Simulation summary

Calculations on Rb2NaInF6 (I4/m) (+3.6% biaxial strain in (110), no Poisson relaxation) with DFT-PBEsol yield a calculated smallest direct gap of 5.227 eV.
With rVV10, we obtain for Zr2TiS5Se (Cm) (remark: doubtful) a me* of 0.68 mₑ.
With DFT-r2SCAN, we obtain for LaScCu2 (P4/mmm) (on the lattice of LaScZn2) a DOS within ~0.2 eV of EF of 0.864 states/eV per atom, an average band velocity magnitude at EF of 3.872 10⁵ m/s, an unscreened plasma energy averaged over polarisation directions of 4.521 eV, an intraband plasma energy for polarisation parallel to the basal plane of 4.850 eV, an unscreened plasma frequency along c of 3.778 eV and a ⟨ρλ⟩ (orientational average) of 11.57 10⁻¹⁶ Ω m².
Calculations on Hf3Co6AlIn2 (Immm) with DFT-r2SCAN yield an average distance d_avg from In to the 8 nearest atoms of 2.694 Å.
Calculations on ScGaN2 (Pmmn) with DFT-r2SCAN yield a mean atomic volume of 10.4 Å³ per atom.
Calculations on CaMgAu2Sn (F222) with SG4 yield a DOS within ~0.4 eV of EF of 0.502 states/eV per atom.
With DFT-PBEsol, we obtain for RbBrF2 (R-3m) (-1.5% biaxial strain parallel to (0001)) an energy difference ΔE with respect to the unstrained lattice of 0.677 meV per atom and a mean biaxial stress (tension positive) of -0.271 GPa.
Calculations on Mg2AlNbO6 (R3) with DFT-PBEsol yield a lowest Γ-point phonon frequency excluding acoustic modes (imaginary reported as negative) of 208.0 cm^-1.
With DFT-PBEsol, we obtain for NiAs-type magnesium telluride ([1-100]–[11-20] shear strain: +4.5%) an energy difference ΔE with respect to the unstrained lattice of 3.586 meV per atom and a τ of 0.990 GPa.
With DFT-HSE06, we obtain for CaZn3Al4 (P4/mmm) a calculated E_gap of 0.00 eV.
Calculations on CoAg2SnSe4 (I-4) with PBEsol+SOC (remark: not the ground state) yield a magnetization M of 0.34 μ_B/atom.
Calculations on fcc elemental silver (-1.5% biaxial strain parallel to (111)) with optB88-vdW yield a product of resistivity and electron mean free path in the ab plane of 8.511 10⁻¹⁶ Ω m², a ρλ along the c-axis of 8.760 10⁻¹⁶ Ω m² and a mean biaxial stress (tension positive) of -3.124 GPa.
Calculations on Sc3In2YN6 (P-3m1) with PET-OMAD-S (machine-learned potential) yield a Hill shear modulus of 110.3 GPa, an E_Hill of 273.9 GPa, an elastic stiffness coefficient c11 of 347.5 GPa, an elastic stiffness coefficient c12 of 104.0 GPa, an elastic stiffness coefficient c13 of 86.63 GPa and an elastic stiffness coefficient c33 of 344.2 GPa.
With rVV10, we obtain for SbS (P-3m1) ([11-20]–[0001] shear strain: +0.75%) an energy difference ΔE with respect to the unstrained lattice of 0.082 meV per atom and a τ of 0.163 GPa.
With DFT-PBEsol, we obtain for Zn2CdHgS3Se (Pm) (-1.2% biaxial strain parallel to (001)) a mean atomic volume of 22.4 Å³ per atom.
With DFT-PBEsol, we obtain for rhombohedral lanthanum aluminum oxide a Tr(κL)/3 at 300 K of 8.183 W/mK, an in-plane (⊥ c) lattice thermal conductivity at 300 K of 7.523 W/mK, a c-axis lattice thermal conductivity at 300 K of 9.502 W/mK and a κl,avg (300 K, no isotope scattering) of 8.190 W/mK. In the lab, it shows a thermal conductivity of 11.5 W/(m K) (295 K, dc heated bar) and a thermal conductivity of 0.32 W/(cm K), or 32 W/(m K) (single crystal, substrate at superconducting YBCO bolometer operating temperature).
Calculations on Pt4Ni6LiAu (I4/mmm) with HSE12s yield a DOS within ~0.4 eV of EF of 0.357 states/eV per atom, a near-EF spin polarization of -25.34 % and a max. atomic spin moment ms of 1.598 Bohr magnetons.
Calculations on Ag4Au2TaNbSe7S (Pm) with mTASK (remark: doubtful) yield a me* of 1.83 mₑ.
With DFT-HSE06, we obtain for La2Ag6AlGa3 (P-6m2) a DOS within ~0.4 eV of EF of 0.464 states/eV per atom.
With DFT-r2SCAN, we obtain for RhPt2Zn (I-4m2) an intrinsic resistivity at 300 K of 63.1 μΩ cm.
Calculations on KZn4P3 (R-3m) with DFT-r2SCAN yield a lowest Γ-point phonon frequency excluding acoustic modes (imaginary reported as negative) of 49.59 cm^-1.
With DFT-PBEsol, we obtain for Ba2SrHf2O7 (I4/mmm) a one-third of the trace of the high-frequency dielectric tensor of 4.474, a mean long-wavelength refractive index of 2.115, a birefringence Δn (ne − no) of 0.015 and a lowest Γ-point phonon frequency excluding acoustic modes (imaginary reported as negative) of 31.15 cm^-1.
Calculations on Cd2HfSnO6 (R3) (+3% biaxial strain in (0001), no Poisson relaxation) with DFT-r2SCAN yield a lowest Γ-point phonon frequency excluding acoustic modes (imaginary reported as negative) of 72.97 cm^-1, a one-third of the trace of the high-frequency dielectric tensor of 4.634, a mean long-wavelength refractive index of 2.153 and a birefringence Δn (ne − no) of -0.080.
With SOGGA11, we obtain for Ti6Nb2VZn3 (Cmmm) a mean atomic volume of 17.0 Å³ per atom.